With DFT (LDA), we obtain for BaAl2S4 in Ama2 a calculated band gap of 3.15 eV. Experiment gives BaAl2S4 (cubic, Pa-3) a band gap of 4.1 eV.
With DFT (r2SCAN), we obtain for Hg2Mg2Se3Te in P-4m2 a calculated band gap of 0.60 eV.
With rSCAN, we obtain for Au2CdSiSe4 in I-42m a calculated band gap of 0.00 eV.
With HSE06+D3(BJ), we obtain for BSF in P3m1 a calculated band gap of 5.03 eV.
With vdW-DF3-opt1, we obtain for MgC2 (magnesium carbide) in C2/m a calculated band gap of 2.29 eV.
With hybrid DFT (HSE06), we obtain for InAlO3 in R3m (at 6 GPa) a calculated band gap of 4.12 eV.
With hybrid DFT (HSE06), we obtain for Zr3Ga in Pm-3n (on the lattice of Ti3Ga) a calculated band gap of 0.00 eV.
With hybrid DFT (HSE06), we obtain for ordered BaIn0.5Ga1.5 in Cm a calculated band gap of 0.00 eV.
With vdW-DF-cx+U, we obtain for CuNb2S6 (copper niobium sulfide) in P-1 a calculated band gap of 0.00 eV.
With DFT (r2SCAN), we obtain for ordered Sc0.5Al0.5N in P3m1 (P = 7.5 GPa) a calculated band gap of 3.66 eV.
Calculations on the Ta-Nb-Co-Mo compound TaNb2Co2Mo in Cmmm with PBEsol+SOC yield a calculated band gap of 0.00 eV.
With HISS, we obtain for the Mo-Ru-Al compound MoRu4Al3 in P4/mmm a calculated band gap of 0.00 eV.
Calculations on CuAlS2 (copper aluminum sulfide) in P6_3/mmc with r²SCAN+D3(BJ)-ATM yield a calculated band gap of 1.71 eV. In the lab, CuAlS2 (chalcopyrite) shows a band gap of 3.5 eV (approximate).
With AM05, we obtain for Ni3Si (nickel silicide) in Pm-3m a calculated band gap of 0.00 eV. Measurements on it find a band gap of 0 eV (metallic, no gap).
With hybrid DFT (HSE06), we obtain for ordered Ga0.5Al0.5N in P4/nmm (P = 10 GPa) a calculated band gap of 3.70 eV.
Calculations on K2TlTaSe4 (potassium thallium tantalum selenide) in I-42m ((001) in-plane biaxial strain of -2.4%) with DFT (LDA) yield a calculated band gap of 1.91 eV.
With M06, we obtain for CsGaPH in P3m1 a calculated band gap of 2.79 eV.
With optB86b-vdW, we obtain for K4SiGeP4 in I222 (under uniaxial strain of -1% in the [001] direction) a calculated band gap of 1.04 eV.
Calculations on CdBe7S5Se3 in P3m1 with DD-r²SCANH yield a calculated band gap of 3.39 eV.
Calculations on Ba2GaVO6 in Fm-3m (on the lattice of Ba2GaTaO6) with mBJ yield a calculated band gap of 2.02 eV.
With DFT (LDA), we obtain for SrLa2Se2F4 in I4/mmm (cell parameters taken from SrLa2S2F4) a calculated band gap of 1.23 eV.
Calculations on In2BiSbSe4Te2 in Cm with DFT (LDA) (remark: doubtful: the gap is so narrow that the bands may be crossed or inverted) yield a calculated band gap of 0.08 eV.
Calculations on HfZrN2O in I4mm (under uniaxial strain of +1.5% in the [110] direction) with hybrid DFT (HSE06) yield a calculated band gap of 2.48 eV.
With DFT-PBEsol, we obtain for Ag2CdSiS4 in I-42m a calculated band gap of 0.94 eV. In experiments on Ag2CdSiS4 (Pmn21), the band gap is 2.56 eV (powder, diffuse reflectance).